DFT results

Compound, Symmetry, System, experiment, Functional, Remark, Result
simple cubic elemental tin, -, starting from the R-3m structure, -, r2SCAN meta-GGA, doubtful, ΔE (vs. Pm-3m phase) -15.32 meV atom⁻¹
PbSi4Ge5, I-4m2, +2% biaxial strain in the (001) plane, -, r2SCAN meta-GGA, -, ε⊥ (normal to the (001) plane) -1.490 %
h-magnesium monoxide, -, "+2.25% uniaxial deformation along [0001], cell otherwise fixed", -, DFT-LDA, -, E_strain 4.406 meV atom⁻¹; uniaxial tensile stress (negative in compression) 5.628 GPa
GeBiSbS4, I-4m2, -, -, SevenNet-0 (machine-learned potential), -, cell volume per atom 24.6 Å^3/atom
TaNb2VO10, Pm, -, -, GGA-PBE, -, directional harmonic mean hole mass ⟨1/mh*⟩⁻¹ 2.390 m_e
Ga3AlIn2N6, P31m, uniaxially strained by +1.5% along [1-100], -, HSE06@PBE, -, calculated direct band gap 2.325 eV
GeSi3, P-4m2, under biaxial strain of +1.5% in the (100) plane, -, GGA-PBE, -, lowest zone-center optical phonon frequency (negative if imaginary) 126.3 1/cm
boron monophosphide (BP), P6_3/mmc, -, BP (F-43m): band gap = 2.0 eV (300 K), r2SCAN meta-GGA, doubtful: so small a gap may close between the k-points, calculated bandgap energy 0.07 eV
SiGe7, Pmm2, "+1% biaxial strain in (001), no Poisson relaxation", -, Tersoff (force field), -, E_strain 2.666 meV atom⁻¹; ⟨σ∥⟩ (tension positive) 1.879 GPa
ZrCoBi, F-43m, uniaxially strained by +1.5% along [110], -, r2SCAN meta-GGA, -, cell volume per atom 19.8 Å^3/atom
SnSi4C5, P3m1, -1.2% biaxial strain in the (0001) plane, -, GGA-PBE, -, calculated direct band gap 2.156 eV
2H-molybdenum(IV) telluride, P6_3/mmc, under biaxial strain of +0.75% in the (0001) plane, -, GLLB-SC, -, electron effective mass m* 0.52 m_e
VS2, -, "sheet, -3% uniaxial strain in its plane, at right angles to a shortest lattice vector", -, GGA-PBEsol, -, magnetic moment per atom 0.27 μB/atom
HfZr2VN4, P4mm, -, -, DFT-LDA, doubtful: it includes the strain energy of another functional's geometry, formation energy -2.15 eV atom⁻¹
VNbCN, P3m1, -, -, GGA-PBE, -, electronic DOS in a window of about ±0.2 eV centered on the Fermi energy 0.526 states/eV per atom; Fermi-surface average of vF 3.463 10⁵ m/s
Cd4Se3Te, Cm, +3.38% shear strain between [010] and [100], -, r2SCAN meta-GGA, -, directional harmonic mean hole mass ⟨1/mh*⟩⁻¹ 0.226 m_e; E_strain 1.195 meV atom⁻¹; tangential stress 0.369 GPa